As measured, Fe1.5Co1.5Si (alloy, Fm-3m) has a saturation moment per atom of 1.405 μB (1.8 K, SQUID magnetometry).
Task: estimate the DFT (r2SCAN) result for Fe3Co3Si2 (R3m, #160).
Answer: net magnetization 1.48 T and spin polarization at the Fermi level 100 %